Computed values

AgBF4 (space group Cmcm); GW (G₀W₀@PBE); calculated direct gap E_g,dir: 7.205 eV
Hf4CoIr3Sb4 (space group P-43m); GW (G₀W₀@PBEsol); calculated direct gap E_g,dir: 1.751 eV
In2GaAlS5O (space group Cm); optB88-vdW; calculated direct gap E_g,dir: 0.692 eV
Sc2SnHfO6 (space group R-3), at 3 GPa; HSE06; calculated direct gap E_g,dir: 3.571 eV
HfZrSnSe6 (space group P3m1), biaxially strained by -1% in the (0001) plane; GLLB-SC; calculated direct gap E_g,dir: 1.358 eV
AlBN2 (space group P-4m2), -2% biaxial strain in the (100) plane; HSE06@PBE; calculated direct gap E_g,dir: 4.201 eV
ordered AlTe0.25Se0.5S0.25 (space group P3m1); PBE+D3(BJ); calculated direct gap E_g,dir: 1.238 eV
ordered Mg0.5Cd0.5Se0.25Te0.75 (space group Amm2), [001] axis strained by +2%, remaining dimensions unchanged; PBE; calculated direct gap E_g,dir: 1.046 eV
Y2O3 (space group R-3c); r2SCAN+rVV10; calculated direct gap E_g,dir: 5.085 eV [lab value: Y2O3 (Ia-3): band gap = 5.6 eV (approximate)]
ordered Mg0.25Cd0.5Zn0.25S (space group Pmmm), under 3 GPa pressure; HSE06; calculated direct gap E_g,dir: 1.402 eV
CaZn2P2 (space group P-3m1), +3% biaxial strain in the (10-10) plane, other dimensions held; WC; calculated direct gap E_g,dir: 0.848 eV
ordered Si0.25Ge0.75C (space group P-43m); PBEsol; calculated direct gap E_g,dir: 1.650 eV
ordered In0.25Ga0.5Al0.25As (space group Pm), uniaxially strained by +2.4% along [010]; HSE06@PBE; calculated direct gap E_g,dir: 1.149 eV
WSTe (space group R3m), keeping the ReSTe lattice; optB88-vdW; calculated direct gap E_g,dir: 1.675 eV
Hg4STe3 (space group Pmm2); PBE0; calculated direct gap E_g,dir: 0.663 eV
delafossite CuAlO2 (space group R-3m); PBEsol0; calculated direct gap E_g,dir: 4.765 eV
zinc-blende GaN; LDA; calculated direct gap E_g,dir: 1.560 eV [lab value: band gap = 3.3 eV (zincblende, 0 K)]
RbGaO2 (space group Fd-3m), -2% biaxial strain in the (001) plane; HSE06@PBE; calculated direct gap E_g,dir: 4.273 eV
ordered Si0.5Ge0.5 (space group R-3m), uniaxially strained by +3% along [11-20]; mBJ; calculated direct gap E_g,dir: 0.764 eV
ordered LiTa0.5Nb0.5O3 (space group R3), biaxially strained by -1% in the (0001) plane; PBEsol; calculated direct gap E_g,dir: 3.547 eV
ordered BeTe0.75Se0.25 (space group P-43m); PBE0; calculated direct gap E_g,dir: 3.397 eV
Sc5AlN6 (space group C2/m), biaxially strained by +3% in the (001) plane; HSE06; calculated direct gap E_g,dir: 1.411 eV
HfO2 (space group Pca21); PBE; calculated direct gap E_g,dir: 4.580 eV [lab value: HfO2 (phase not stated): smallest direct gap = 5.9 eV]
InAl3B2N6 (space group P3m1), on the lattice of GaAl3B2N6; PBEsol; calculated direct gap E_g,dir: 1.164 eV
ordered GaP0.5As0.5 (space group Cm), [001] axis strained by +1.6%, remaining dimensions unchanged; GLLB-SC; calculated direct gap E_g,dir: 1.596 eV [lab value: GaP0.5As0.5 (alloy, F-43m): smallest direct gap = 2.04 eV (polycrystal, 1e+17 carriers per cm³, 300 K, electroreflectance)]
ScTaO4 (space group Cmc21); r²SCAN; calculated direct gap E_g,dir: 4.096 eV
ScIn2AlO6 (space group R3); PBEsol; calculated direct gap E_g,dir: 2.956 eV
BiSbSe2Te (space group R3m), biaxially strained by +1.5% in the (0001) plane; HSE06; calculated direct gap E_g,dir: 0.646 eV [lab value: unstrained BiSbSe2Te (alloy, R-3m): band gap = 0.16 eV (300 K, onset of infrared transmittance)]
ordered Hf0.5Zr0.5O2 (space group P21/m); HSE06@PBE; calculated direct gap E_g,dir: 6.381 eV
ordered Mg0.25Zn0.75O (space group Cm), biaxially strained by -4.5% in the (100) plane; r²SCAN; calculated direct gap E_g,dir: 1.611 eV [lab value: Mg0.25Zn0.75O (alloy, wurtzite, P63mc): band gap = 3.8 eV (film, 300 K, optical absorption)]
thortveitite-type Cd2As2O7; HSE06@PBE; calculated direct gap E_g,dir: 4.036 eV
3C-SiC (space group F-43m), biaxially strained by -0.5% in the (001) plane; LDA; calculated direct gap E_g,dir: 4.490 eV [lab value: unstrained SiC (3C, F-43m): smallest direct gap = 6.0 eV (298 K)]